LDA predicts that a 2D form of InTe (indium(II) telluride) has a calculated widest gap near the Fermi level of 1.573 eV and a calculated gap between filled and empty levels of 1.573 eV.

PBEsol gives a neutral missing N atom (next to 3 Si) in HfSi5N8 (I-4) (28-atom supercell) a calculated widest gap near the Fermi level of 1.223 eV and a calculated gap between filled and empty levels of 0.131 eV.

PBE0@PBE gives a W atom occupying a Nb lattice site in YNbO4 (yttrium orthoniobate) (P2/c) (1/4 substitution) a calculated widest gap near the Fermi level of 3.415 eV, a calculated gap between filled and empty levels of 2.084 eV, a net spin moment of the cell of 1 μB and a largest spin moment on one atom of 0.635 μB. When undoped YNbO4 (monoclinic fergusonite, C2/c) is measured, the band gap is 4.55 eV (powder, UV-vis diffuse reflectance).

HSE06 gives S substituting for I in a sheet of LuTlPI (25% S) a calculated widest gap near the Fermi level of 2.579 eV and a calculated gap between filled and empty levels of 0.000 eV.

HSE06 gives a Fe atom occupying an Al lattice site (site 3 of 3) in InAlPSb (P1) (1/6 substitution) (remark: doubtful: the moment doesn't fit the electron count, so bands are partly filled on this k-mesh) a calculated widest gap near the Fermi level of 0.261 eV, a calculated gap between filled and empty levels of 0.000 eV, a net spin moment of the cell of 4 μB and a largest spin moment on one atom of 3.446 μB.

r2SCAN gives a Te atom occupying an As lattice site (site 2 of 3) in Al2PAs (Pm) (1/12 substitution) a calculated widest gap near the Fermi level of 1.613 eV and a calculated gap between filled and empty levels of 0.000 eV.

PBE+D3 predicts that a N atom occupying an O lattice site in ice VIII (dihydrogen monoxide) (I41/amd) (25% N substitution) has a calculated widest gap near the Fermi level of 3.381 eV and a calculated gap between filled and empty levels of 1.621 eV. Experiment gives undoped H2O (ice, P63/mmc) an optical gap of 7.4 eV (ultraviolet absorption edge).

PW91 gives anatase titanium(IV) oxide (I41/amd) (+2.4% biaxial strain in the (001) plane) a calculated widest gap near the Fermi level of 1.910 eV and a calculated gap between filled and empty levels of 1.910 eV. As measured, unstrained TiO2 (anatase, I41/amd) has a band gap of 3.2 eV.